Calculated properties

According to r2SCAN, Cu3NbO4 (I-42m, No. 121) has an average volume per atom of 12.4 Å³ per atom.
According to PBEsol, TeSe3O (P1) (+3% uniaxial strain along [010]) has an average volume per atom of 24.4 Å³ per atom.
At the r2SCAN+SOC level, La2Zn5Ga3 (P-4m2, No. 115) shows an average volume per atom of 19.5 Å³ per atom.
According to HSE06, Ga4SnSb2Te (Fmm2, No. 42) (+1.6% biaxial strain in the (001) plane) has an average volume per atom of 30.0 Å³ per atom.
At the MACE-MPA-0 (machine-learned potential) level, W2NiPt (P4/mmm, No. 123) shows an average volume per atom of 14.5 Å³ per atom.
According to rigid-ion Morse (force field), ilmenite-type MgGeO3 (R-3) has an average volume per atom of 9.9 Å³ per atom. As measured, MgGeO3 (R-3) has a volume of 9.67 Å³/atom (diffraction).
At the PBEsol level, MnPd2 (Fmmm, No. 69) shows an average volume per atom of 14.1 Å³ per atom.
At the GFN1-xTB (tight binding) level, InN (F-43m) (at 15 GPa) shows an average volume per atom of 15.2 Å³ per atom. As measured, InN (P63mc) at ambient pressure has a volume of 15.39 Å³/atom (diffraction).
At the rigid-ion Morse (force field) level, ilmenite NiTiO3 (R-3) (-1% uniaxial strain along [0001]) shows an average volume per atom of 10.3 Å³ per atom. Experimentally, unstrained NiTiO3 (R-3) has a volume of 10.11 Å³/atom (diffraction).
At the r2SCAN+D3(BJ) level, carbon diselenide (Cmce, No. 64) (at 4 GPa) shows an average volume per atom of 22.3 Å³ per atom.
According to PBEsol, Ni5Sn2 (P4/mmm, No. 123) has an average volume per atom of 13.8 Å³ per atom.
According to MS1, Zr4NbC4 (I4/m) has an average volume per atom of 14.1 Å³ per atom.
According to r2SCAN, Nb2Mo3N5 (P-6m2, No. 187) has an average volume per atom of 10.4 Å³ per atom.
According to PBEsol, Nb5Te4 (I4/m) (+1% uniaxial strain along [001]) has an average volume per atom of 21.2 Å³ per atom. In experiments on unstrained Nb5Te4 (I4/m), the volume is 21.63 Å³/atom (diffraction).
According to PBEsol, Ag3Cu2NiSn2 (R3m, No. 160) has an average volume per atom of 15.9 Å³ per atom.
According to EAM (force field), Ti3MoCu4 (R-3m, No. 166) has an average volume per atom of 14.6 Å³ per atom.
According to MEAM (force field), FeCo4Ni8 (C2/m, No. 12) (at 2 GPa) has an average volume per atom of 11.0 Å³ per atom.
According to vdW-DF2, NaO2Cl (Cmcm, No. 63) has an average volume per atom of 16.0 Å³ per atom.
According to OFR2, Mg6CdAl (P4/mmm) has an average volume per atom of 20.6 Å³ per atom.
According to LDA, Nb2MnFeIr2Al2 (P-4m2, No. 115) has an average volume per atom of 13.6 Å³ per atom.
According to HISS, CrB-type YGe has an average volume per atom of 22.5 Å³ per atom.
According to r2SCAN, Cs2AuBi (Cmcm, No. 63) (+1.5% biaxial strain in the (001) plane) has an average volume per atom of 45.4 Å³ per atom.
At the PBEsol level, zinc-blende HgSe (F-43m) shows an average volume per atom of 29.0 Å³ per atom. Measurements on HgSe (F-43m) find a volume of 27.98 Å³/atom (diffraction).
At the PET-MAD-S 1.6 (machine-learned potential) level, Zr3TiO8 (I-42m, No. 121) (-0.8% biaxial strain in the (001) plane) shows an average volume per atom of 10.9 Å³ per atom.